Calculated properties

GAM predicts that cubic KAg3SnSe4 (P-43m) (remark: doubtful) has a static permittivity of 9.9.
GFN1-xTB (tight binding) gives rhombohedral Ga4AlPAs4 (R3m) (-2.25% biaxial strain in the (0001) plane) an energy relative to the unstrained cell of 9.859 meV/atom and a mean in-plane stress, positive in tension of -3.161 GPa.
PET-OMAD-S (machine-learned potential) gives tetragonal AlPO4 (I-4) an elastic constant C44 of 19.02 GPa, a Poisson's ratio (Hill average) of 0.080, a longitudinal speed of sound in a polycrystal of 4.773 km/s, a transverse speed of sound in a polycrystal of 3.225 km/s and an elastic Debye temperature of 417.7 K. When AlPO4 (α-quartz type, P3121) is measured, the Poisson's ratio is 0.09 (298 K, Hill average from single-crystal constants, ultrasonic pulse), the longitudinal speed of sound is 5.29 km/s (298 K, Hill average from single-crystal constants, ultrasonic pulse), the transverse speed of sound is 3.55 km/s (298 K, Hill average from single-crystal constants, ultrasonic pulse) and the Debye temperature is 492.5 K (298 K, from elastic constants, ultrasonic pulse).
MACE-MPA-0+D3(BJ) (machine-learned potential) predicts that rhombohedral ordered Cd0.8Hg0.2Se (R3m) (at 2 GPa) has a lowest optical phonon at the zone centre (negative if imaginary) of 12.70 cm⁻¹.
WC predicts that tetragonal ordered Hf0.5Zr0.5Ag (P4mm) has a volume of 19.2 Å³/atom.
r2SCAN+D3(BJ)-ATM gives orthorhombic TiTaPdAl3 (Amm2) a theoretical band gap of 0.00 eV.
GGA-PBEsol predicts that anticotunnite Li2O (+1.6% uniaxial strain along [100]) (remark: without LO-TO splitting) has a top optical phonon of 664 cm-1. Measurements on unstrained Li2O (antifluorite, Fm-3m) find a highest zone-centre phonon of 520 cm⁻¹ (powder, Raman spectroscopy).
rVV10 gives rhombohedral HfZrSnSe6 (R3) an energy of formation of -0.91 eV/atom.
r²SCAN predicts that orthorhombic Sc2Ni2Ge (Immm) (+2% biaxial strain in the (010) plane) has a volume of 16.1 Å³/atom.
r2SCAN+D3(BJ) gives monoclinic SbPTeSe2 (Cm) (remark: without LO-TO splitting) a top optical phonon of 349 cm-1.
r²SCAN gives rhombohedral YSc2AlN4 (R-3m) (+0.8% biaxial strain in the (10-10) plane) (remark: without LO-TO splitting) a top optical phonon of 679 cm-1.
HSEsol predicts that Ti3Mo (Imma) has a volume of 16.1 Å³/atom.